DFT results

Calculations on rhombohedral Ca$_{2}$N (calcium subnitride) (R$\bar{3}$m) (ε$_{biax}$ = +1.5% in the (0001) plane, all other strains zero) with PET-OMAD-S (machine-learned potential) (remark: without LO-TO splitting) yield a highest-frequency Γ mode without LO–TO splitting of 387 cm-1.

With GW (G0W0 from PBE), we obtain for 2H-stannic sulfide (-0.8% (0001) biaxial strain) a calculated minimum vertical band gap of 2.627 eV. When unstrained SnS2 (CdI2 type, P-3m1) is measured, the smallest direct gap is 2.88 eV (single crystal, forbidden direct transitions, optical absorption).

Calculations on rhombohedral germanium(II) telluride with DFT (r2SCAN) (remark: without LO-TO splitting) yield a highest-frequency Γ mode without LO–TO splitting of 156 cm-1. As measured, it has a highest zone-centre phonon of 122 cm⁻¹ (rhombohedral, A1 mode, Raman).

With PET-OMAD-S (machine-learned potential), we obtain for cubic Hf$_{4}$CN$_{3}$ (Pm$\bar{3}$m) an E$_{form}$ of -1.8 eV/atom.

Calculations on YGaN2 (P3m1) (-0.75% biaxial strain in the (11-20) plane) with DFT (PBEsol) yield a volume of 15 A^3/atom.

Calculations on antiperovskite Ti$_{3}$InN with DFT (PBEsol) yield a longitudinal sound velocity v$_{l}$ (polycrystalline) of 5.788 km/s, a polycrystalline transverse sound velocity of 2.308 km/s and an elastic-constant Debye temperature T$_{D}$ of 320.7 K.

Calculations on wurtzite zinc monoxide (P6$_{3}$mc) (at 2 gigapascals) with Tersoff (force field) yield a volume of 12 A^3/atom. In experiments on ZnO (P63mc) at ambient pressure, the volume is 11.90 Å³/atom (298 K, diffraction).

With HSE06@PBE, we obtain for zinc-blende CdS (F-43m) a calculated electronic band gap of 2.0 eV. As measured, it has a band gap of 2.4 eV (sphalerite).

Calculations on zinc-blende cadmium(II) selenide with DFT (PBE) yield an effective mass of electrons of 0.05 mₑ. When CdSe (F-43m) is measured, the electron mass is 0.119 m_e (film, doped, 10.5 nm, 4.2 K, cyclotron resonance).

With DFT (r2SCAN), we obtain for B2 IrAl (Pm-3m) an electron-phonon resistivity at 300 K of 3 uOhm cm.

With DFT (r2SCAN), we obtain for cubic intermetallic TiWTaAl (F$\bar{4}$3m) a volume of 16 A^3/atom.

With DFT-LDA, we obtain for tetragonal calcium zinc nitride Ca$_{2}$ZnN$_{2}$ (I4/mmm) (+1.6% (001) biaxial strain) a calculated minimum vertical band gap of 1.068 eV. Experimentally, unstrained Ca2ZnN2 (crystalline Ca2ZnN2, I4/mmm) has a smallest direct gap of 1.9 eV (powder).

Calculations on NaCl-type magnesium selenide with DFT (PBE) yield a volume of 21 A^3/atom.

With SCAN, we obtain for hexagonal scandium phosphide ScP$_{2}$ (P6/mmm) a DOS near E$_{F}$ (about ±0.2 eV) of 0.433 states/eV per atom and an average Fermi velocity of 8.766 10⁵ m/s.

Calculations on half-Heusler lithium zinc phosphide with DFT (PBEsol) yield a Hill-averaged shear modulus G$_{H}$ of 55.10 GPa, a VRH-averaged elastic modulus E of 131.1 GPa, an elastic constant C$_{11}$ of 135.2 GPa, an elastic constant C$_{12}$ of 38.17 GPa, an elastic constant C$_{44}$ of 60.00 GPa and a Poisson's ratio (Voigt–Reuss–Hill average) of 0.190.

With GW (G0W0 from PBEsol), we obtain for w-aluminium nitride (at 4.5 gigapascals) a calculated minimum vertical band gap of 5.982 eV. When AlN (2H, P63mc) at ambient pressure is measured, the band gap is 6.2 eV (300 K).

Calculations on cubic intermetallic LiIrAl$_{2}$ (Fm$\bar{3}$m) with DFT (r2SCAN) yield a volume of 14 A^3/atom. Measurements on it find a volume of 13.54 Å³/atom (diffraction).

Calculations on cubic intermetallic TiNi$_{2}$Sn (Fm$\bar{3}$m) with DFT (PBEsol) yield a mass density of 8.561 g/cm³, an average nearest-neighbor distance of 2.615 Å, a lattice parameter a of 6.040 Å and an average distance from the Ti site to its 8 nearest neighbors of 2.615 Å. When it is measured, the density is 8.35 g/cm³ (AlCu2Mn type, powder, X-ray density) and a = 6.089 Å (AlCu2Mn type, powder).

Calculations on trigonal gallium aluminum phosphide GaAlP$_{2}$ (P3m1) with PBEsol+D3(BJ) yield an E$_{form}$ of -0.4 eV/atom.

With DFT (r2SCAN), we obtain for tetragonal zirconium titanium tungsten nitride ZrTiW$_{2}$N$_{4}$ (I$\bar{4}$m2) (at the lattice parameters of ZrTiNb$_{2}$N$_{4}$) an average nearest-neighbor distance of 2.179 Å and an average distance from the W site to its 6 nearest neighbors of 2.205 Å.

Calculations on trigonal mercury zinc selenide HgZnSe$_{2}$ (P3m1) (at the lattice parameters of HgZnS$_{2}$) with DFT (PBEsol) (remark: doubtful: the gap is so narrow that the bands may be crossed or inverted) yield a calculated electronic band gap of 0.1 eV.

With PET-MAD-S 1.6 (machine-learned potential), we obtain for tetragonal hafnium zirconium carbide HfZrC$_{2}$ (I4$_{1}$/amd) an E$_{form}$ of -1.1 eV/atom.

With HSE06@PBE, we obtain for tetragonal LuAsO$_{4}$ (lutetium orthoarsenate) (I4$_{1}$/amd) a calculated minimum vertical band gap of 5.663 eV.

Calculations on B1 titanium(IV) carbide with DFT (PBEsol) yield a DOS near E$_{F}$ (about ±0.4 eV) of 0.160 states/eV per atom, a Hill-averaged shear modulus G$_{H}$ of 190.3 GPa, a VRH-averaged elastic modulus E of 461.2 GPa, an elastic constant C$_{11}$ of 551.9 GPa, an elastic constant C$_{12}$ of 124.0 GPa and an elastic constant C$_{44}$ of 176.1 GPa. When it is measured, the shear modulus is 193.1 GPa, the Young's modulus is 470 GPa (fcc), the C11 is 500 GPa (cubic, single crystal, 298 K), the C12 is 113 GPa (cubic, single crystal, 298 K) and the C44 is 177 GPa (single crystal).

Calculations on rhombohedral intermetallic Ti$_{3}$Mo$_{3}$Al$_{2}$ (R32) with DFT (r2SCAN) yield a volume of 16 A^3/atom.

With LAK, we obtain for tetragonal KAgF$_{4}$ (potassium tetrafluoroargentate) (I4/mcm) a calculated minimum vertical band gap of 2.363 eV.

With DFT (PBEsol), we obtain for tetragonal YNi$_{2}$B$_{2}$C (yttrium nickel borocarbide) (I4/mmm) (ε$_{biax}$ = -3% in the (001) plane, all other strains zero) an average nearest-neighbor distance of 1.815 Å, a d$_{min}$(C–first shell) of 1.478 Å and a longest C bond length in the first coordination shell of 1.478 Å.

With HSEsol, we obtain for 3C-carborundum (F$\bar{4}$3m) a calculated electronic band gap of 2.2 eV. When it is measured, the band gap is 2.3 eV (β (cubic, 3C)).

With PBE+D3(BJ)+SOC, we obtain for cubic barium metastannate (Pm$\bar{3}$m) (at 5 gigapascals) a calculated electronic band gap of 0.5 eV. Experiment gives BaSnO3 (perovskite, Pm-3m) at ambient pressure a band gap of 3.1 eV.

Calculations on trigonal Nb$_{4}$Al$_{2}$CN (P$\bar{3}$m1) with DFT (PBEsol) yield an E$_{form}$ of -0.7 eV/atom.

With WC, we obtain for hafnon (hafnium(IV) silicate) (at 3 gigapascals) a calculated electronic band gap of 5.3 eV. Experiment gives HfSiO4 (amorphous) at ambient pressure a band gap of 6.0 eV.

With DFT (PBEsol), we obtain for rock-salt MgS (Fm-3m) a volume of 17 A^3/atom. In experiments on MgS (Fm-3m), the volume is 17.61 Å³/atom (diffraction).